Calculated properties

1. WAg (space group Pm-3m), at 8 GPa: GGA-PBE (remark: without LO-TO splitting) highest Γ-point phonon frequency 166 1/cm
2. tetragonal FeMnPb4 (space group I422, No. 97): GGA-PBE total magnetic moment per atom 0.90 μB per atom
3. trigonal Al2GaN3 (space group P3m1, No. 156): LDA calculated bandgap energy 3.06 eV; vs measured: Al2GaN3 (alloy, P63mc): band gap = 4.87 eV (film, optical transmittance and reflectance)
4. WMo3S8 (space group P-6m2), -2.4% biaxial strain in the (0001) plane, other dimensions held: rVV10 mean nearest-neighbor separation 2.419 Å, shortest bond length from S to its first coordination sphere 2.417 Å, maximum distance from S to its first-shell neighbors 2.424 Å
5. tetragonal ordered Sn0.2Si0.3Ge0.5 (space group I-4m2, No. 119), -2.4% (001) biaxial strain: rSCAN (remark: doubtful) E_strained − E_unstrained 12.00 meV per atom
6. rhombohedral CuF4Tl (space group R-3m, No. 166): GGA-PBEsol average DOS within approximately ±0.2 eV of the Fermi level 0.617 states/eV per atom, spin polarization ratio near the Fermi energy -77.79 %, largest single-site spin moment (m_max) 0.382 Bohr magnetons
7. hexagonal tin dioxide (space group P6222, No. 180): GGA-PBEsol mean atomic volume 22.6 A^3/atom; vs measured: SnO2 (P42/mnm): volume = 11.91 Å³/atom (diffraction)
8. rhombohedral CHfSiTa (space group R3m, No. 160), -1.2% (0001) biaxial strain: GGA-PBE unit cell dimension a 3.168 Å, lattice parameter c 20.35 Å, mass density 11.25 g/cm³, mean nearest-neighbor separation 2.347 Å, shortest bond length from C to its first coordination sphere 2.191 Å, maximum distance from C to its first-shell neighbors 2.249 Å
9. indium monotelluride, two-dimensional structure, fixed InSe cell: GGA-PBEsol ionization potential 4.87 eV
10. orthorhombic Al3InN6Sc2 (space group Amm2, No. 38), -2% (001) biaxial strain: GGA-PBE mean atomic volume 10.2 A^3/atom
11. nickel chloride, two-dimensional structure, biaxial strain ε∥ = +2.4%: PBE+U (remark: without LO-TO splitting) highest Γ-point phonon frequency 273 1/cm
12. hexagonal HfMoN2 (space group P-6m2, No. 187), -4.5% (0001) biaxial strain: r²SCAN (remark: without LO-TO splitting) highest Γ-point phonon frequency 751 1/cm
13. rhombohedral AlBGa2N4 (space group R3m, No. 160): PET-OMat-S (machine-learned potential) G_VRH 72.61 GPa, E_VRH 194.4 GPa, elastic constant C11 275.5 GPa, elastic constant C12 211.1 GPa, elastic constant C13 88.21 GPa, elastic constant C33 493.3 GPa
14. B2 cobalt monosilicide: LDA (remark: doubtful: it includes the strain energy of another functional's geometry) total-energy difference E − E_P213 215.4 meV per atom
15. InAlO3 (space group R3c), -2% biaxial strain in the (0001) plane: HSE06@PBE calculated direct band gap 3.989 eV
16. rhombohedral ordered Al0.5Ga1.5O3 (space group R3, No. 146), +2% biaxial strain in (0001), no Poisson relaxation: PBE+D3 electron effective mass m* 0.24 m_e
17. orthorhombic B5P6Sb (space group Amm2, No. 38): PBE+D3(BJ) mean atomic volume 16.2 A^3/atom
18. TlAlPAs (space group P3m1): TPSS mean atomic volume 25.5 A^3/atom
19. Cu4OS (space group P-43m), +1% uniaxial strain along [111]: PET-OMAD-S+D3(BJ) (machine-learned potential) mean atomic volume 15.1 A^3/atom
20. orthorhombic CHfN3Ta3 (space group Amm2, No. 38): GGA-PBEsol formation energy -1.23 eV per atom
21. VSe2 (space group P-3m1): PBE+D3(BJ) (remark: not the ground state) mean atomic volume 18.8 A^3/atom
22. trigonal C4Si3Ti (space group P3m1, No. 156): r2SCAN+rVV10 calculated bandgap energy 1.04 eV
23. cubic GeNi2Zn (space group Fm-3m, No. 225): LDA mean atomic volume 11.4 A^3/atom
24. monoclinic ordered CdS0.25Se0.75 (space group Pm, No. 6): Stillinger-Weber (force field) mean atomic volume 26.9 A^3/atom